Computed values

## ZnHfN2 (I41/amd)
PBEsol results
atomic volume: 11.1 Å³/atom

## SnFeSi (I4/mmm)
r2SCAN results
atomic volume: 15.8 Å³/atom

## InAuIrHf (F-43m)
AM05 results
atomic volume: 17.6 Å³/atom

## rutile GeO2 (P42/mnm), +2.4% uniaxial strain along [110]
rigid-ion Morse (force field) results
atomic volume: 9.5 Å³/atom
experimental value: unstrained GeO2 (P42/mnm): volume 9.22 Å³/atom (diffraction)

## Tl<sub>4</sub>CdSb<sub>4</sub>Se (R3m)
PBEsol results
atomic volume: 35.1 Å³/atom

## NiTa<sub>2</sub> (I4/mmm)
r2SCAN results
atomic volume: 15.4 Å³/atom
experimental value: NiTa2 (I4/mcm): volume 15.69 Å³/atom (diffraction)

## AgCsH<sub>3</sub> (I4/mmm)
BEEF-vdW results
atomic volume: 21.0 Å³/atom

## AlNiRuNb (I-4m2), at p = 2 GPa
PBEsol results
atomic volume: 13.7 Å³/atom

## ScVF6 (Fm-3m)
r2SCAN results
atomic volume: 15.3 Å³/atom

## Nb6ReAl (Pm-3)
PBEsol results
atomic volume: 16.9 Å³/atom

## Mo<sub>3</sub>WNb<sub>4</sub> (P4/mmm)
r2SCAN results
atomic volume: 16.7 Å³/atom

## Y3GaO6 (Cmc21), at 8 GPa
PBEsol results
atomic volume: 12.4 Å³/atom

## Co<sub>2</sub>MoTi<sub>2</sub>Ta (Fmm2)
r²SCAN+rVV10 results
atomic volume: 14.3 Å³/atom

## Ag<sub>3</sub>Pt (Pm-3m)
EAM (force field) results
atomic volume: 15.9 Å³/atom

## SnGeSSe (R3m), at p = 0.5 GPa
r2SCAN results
atomic volume: 24.2 Å³/atom

## beta-AlCo, biaxial ε<sub>∥</sub> = +3%, (111) plane
HSE03 results
atomic volume: 11.7 Å³/atom

## LaCuAl3 (I4mm)
optB88-vdW results
atomic volume: 20.0 Å³/atom

## Pt6AuAs (Fm-3m)
r2SCAN results
atomic volume: 15.7 Å³/atom

## GaInN<sub>2</sub> (I-42d), biaxial ε<sub>∥</sub> = -1%, (001) plane
GFN1-xTB (tight binding) results
atomic volume: 14.7 Å³/atom

## Al<sub>2</sub>LaSrSi<sub>2</sub> (P-3m1)
LAK results
atomic volume: 24.2 Å³/atom

## CoCN<sub>2</sub> (P6<sub>3</sub>/mmc), biaxial ε<sub>∥</sub> = -1%, (0001) plane
HSE06 results
atomic volume: 8.7 Å³/atom

## TaZrSi (I4/mmm)
PET-MAD-S 1.6 (machine-learned potential) results
atomic volume: 18.2 Å³/atom

## Zn<sub>2</sub>Mg<sub>2</sub>S<sub>3</sub>Te (P3m1)
PBEsol results
atomic volume: 23.0 Å³/atom

## Ti3W3Ge2Si (P-62m)
r2SCAN results
atomic volume: 15.4 Å³/atom

## BiAgOSe (P4/nmm), biaxial ε<sub>∥</sub> = +3%, (110) plane
r2SCAN results
atomic volume: 19.9 Å³/atom

## BeK<sub>2</sub>Rb<sub>2</sub>AsP (R3m), -3% [11-20] uniaxial strain
r2SCAN results
atomic volume: 34.9 Å³/atom

## Mg<sub>2</sub>Sb<sub>2</sub>S<sub>4</sub>BrCl (Cm)
PET-OMAD-S (machine-learned potential) results
atomic volume: 22.3 Å³/atom

## Pt4Ag (C2/m)
EAM (force field) results
atomic volume: 15.2 Å³/atom

## NbLa<sub>2</sub>KO<sub>6</sub> (C2/m)
HSE06 results
atomic volume: 15.7 Å³/atom

## LaGeAl (P63/mmc)
rVV10 results
atomic volume: 24.2 Å³/atom
experimental value: LaGeAl (I41md): volume 23.23 Å³/atom (diffraction)

## Ag3SF (R3)
PBEsol+D3 results
atomic volume: 17.4 Å³/atom

## NiCu3Ag2 (P-3m1)
PBEsol results
atomic volume: 13.1 Å³/atom